Simulation summary

| formula | space group | system | observed | theory | remark | result |
|---|---|---|---|---|---|---|
| (001)-oriented α-cristobalite GeO₂ surface | P4₁2₁2 | slab thickness = 9.1 Å | - | PBEsol | - | conduction band minimum below the vacuum level 6.07 eV |
| (100)-oriented tetragonal NaMgAs surface | P4/nmm | slab thickness = 10.9 Å | - | LAK | - | IP 4.39 eV |
| Ga3Al2P4As | Imm2 | (100) surface, 5.9 Å film | - | PBE | - | surface energy γ 0.81 J m⁻² |
| WTe₂ | - | nanosheet | - | HSE06 | - | IP 5.03 eV |
| (111)-oriented cubic Zr₃Al surface | Pm3̄m | slab thickness = 5.0 Å | - | LDA | - | D(E) averaged from about 0.2 eV below to about 0.2 eV above EF 1.968 states/eV per atom |
| HfTi4Se10 | P-3m1 | Sb substituting for Se (site 4 of 5), 10% Sb | - | rev-vdW-DF2 | - | D(E) averaged from about 0.4 eV below to about 0.4 eV above EF 0.343 states/eV per atom |
| Pd2Ni3 | I4/mmm | - | - | PBE | - | D(E) averaged from about 0.2 eV below to about 0.2 eV above EF 1.569 states/eV per atom; spin polarisation near the Fermi level -70.04 %; maximum atom-resolved spin moment 0.729 μ_B |
| trigonal TiSSe | P3m1 | nanosheet, 1L | - | r2SCAN+D3(BJ) | - | cleaving energy 0.42 J m⁻² |
| trigonal TiSiC₂ | P3m1 | - | - | MACE-MPA-0+D3(BJ) (machine-learned potential) | - | volume per atom 11.3 Å³ per atom |
| orthorhombic BAl₃As₄ | Amm2 | zinc substituting for boron, substitution level 1/4 | - | PBE | doubtful: it includes the strain energy of another functional's geometry | ΔE_sub -1.52 eV |
| (101)-oriented tetragonal CuO surface | P4₂/mmc | slab thickness = 10.1 Å | CuO (C2/c): work function = 5.34 eV (photoemission) | PBEsol | - | WF 5.44 eV |
| cubic Ag₃La | Fm3̄m | - | - | LDA | doubtful | D(E) averaged from about 0.4 eV below to about 0.4 eV above EF 0.536 states/eV per atom |
| trigonal TaWS₃Se | P3m1 | chlorine substituting for sulfur (site 2 of 3), substitution level 1/12 | - | r2SCAN+D3(BJ) | - | unit-cell parameter a 3.276 Å; length of lattice vector c 12.24 Å; mean dopant-site bond length (CN = 3) 2.494 Å; per-atom volume change ΔV/V0 -1.700 % |
| fluorite-type CoSi2 | Fm-3m | Cu substituting for Co, 1 in 8 | - | PBEsol | - | D(E) averaged from about 0.4 eV below to about 0.4 eV above EF 0.285 states/eV per atom |
| tetragonal MgAgSb | I4̄m2 | neutral silver-on-magnesium antisite defect, (001)-oriented, in-plane biaxial strain of +1.2%, supercell size 24 atoms | - | PBEsol | - | average nearest-neighbor outward relaxation at the defect site 0.006 Å; largest displacement of a host atom 0.051 Å |
| (101̄0)-oriented rhombohedral MoIr surface | R3̄m | slab thickness = 3.9 Å | - | r2SCAN+rVV10 | - | WF 4.80 eV |
| tetragonal Ti₂CN | I4₁/amd | boron substituting for carbon, B doping level: 25% | - | LDA | - | D(E) averaged from about 0.4 eV below to about 0.4 eV above EF 0.296 states/eV per atom |
| ferroelectric LiTaO3 | R3c | neutral Li-on-Ta antisite, 40-atom cell, from the pure elements | - | PET-OMat-S+D3(BJ) (machine-learned potential) | - | E_form 12.47 eV |
| Ca2CuO2Cl2 | I4/mmm | (100) surface, 5.7 Å film | - | PBE | doubtful: it includes the strain energy of another functional's geometry | surface energy γ 0.86 J m⁻² |
| CoPI | Pca21 | - | - | LDA | - | D(E) averaged from about 0.4 eV below to about 0.4 eV above EF 0.639 states/eV per atom |
| AlInO3 | P63/mmc | (10-10) surface, 5.6 Å film | - | r²SCAN | - | IP 6.22 eV |
| trigonal Ga₂AlBAs₄ | P3m1 | cadmium substituting for aluminum, substitution level 1/9 | - | PBEsol | - | unit-cell parameter a 3.832 Å; length of lattice vector c 12.87 Å; mean dopant-site bond length (CN = 4) 2.529 Å; per-atom volume change ΔV/V0 0.260 % |
| tetragonal SrTiO₃ | - | - | - | PBE | doubtful | hole effective mass (harmonic mean over directions) 1.510 mₑ |
| cubic ScN | - | - | volume = 11.46 Å³/atom (diffraction) | r2SCAN+rVV10 | - | volume per atom 11.4 Å³ per atom |